Calculated properties

CaAlIn5 in P4/mmm by DFT-PBEsol → average volume per atom 25 Å^3/atom
Zr2CrN in P-3m1, trigonal by DFT (r2SCAN) → elastic stiffness coefficient c33 188.0 GPa, elastic stiffness coefficient c44 69.43 GPa, highest Gamma-point phonon wavenumber of the calculated cell 486.3 cm⁻¹, maximum local spin moment 3.345 μ_B, Voigt-Reuss-Hill Poisson ratio ν_VRH 0.196, aggregate compressional wave velocity VP 5.830 km s⁻¹
BaMgInSn2 in I-4m2, tetragonal by DFT-PBEsol → minimum optical phonon frequency ω_min at the Γ point (imaginary modes negative) 46.74 cm⁻¹
CsRbHOCl in P1, triclinic by DFT-PBEsol → static relative permittivity 8
Mg3GaO in Pm-3m, cubic by DFT (LDA) → density of states within about 0.2 eV of the Fermi energy 0.291 states/eV per atom
ordered Mg0.5Cd0.5O in R-3m, rhombohedral, +2% biaxial strain in the (0001) plane, other dimensions held by mBEEF → energy difference ΔE with respect to the unstrained lattice 8.731 meV atom⁻¹, average in-plane stress (tensile positive) 6.294 GPa
cubic indium(III) nitride, +1.6% biaxial strain in the (001) plane by GFN1-xTB (tight binding) (remark: without LO-TO splitting) → top zone-centre optical mode 418 cm⁻¹; vs experiment: InN (F-43m): highest zone-centre phonon = 457 cm⁻¹ (film, Raman scattering)
Ti3BC3 in P4/mmm, tetragonal by DFT-PBEsol → average volume per atom 10 Å^3/atom
Lu6Al2O in Fm-3m, cubic by hybrid DFT (HSE06) → Voigt-Reuss-Hill Poisson ratio ν_VRH 0.225, aggregate compressional wave velocity VP 3.792 km s⁻¹, aggregate shear-wave velocity VS 2.260 km s⁻¹, Debye characteristic temperature from elastic data 263.1 K
KNa2Ag3SbP in R3m, rhombohedral by DFT-PBEsol → formation energy per atom -0.3 eV/atom
Pb4SnSTe4 in R-3m, rhombohedral, -1% biaxial strain in the (10-10) plane by DFT (r2SCAN) → average volume per atom 32 Å^3/atom
Cd2SiGeP2Bi2 in C2, monoclinic by AM05 → formation energy per atom 0.1 eV/atom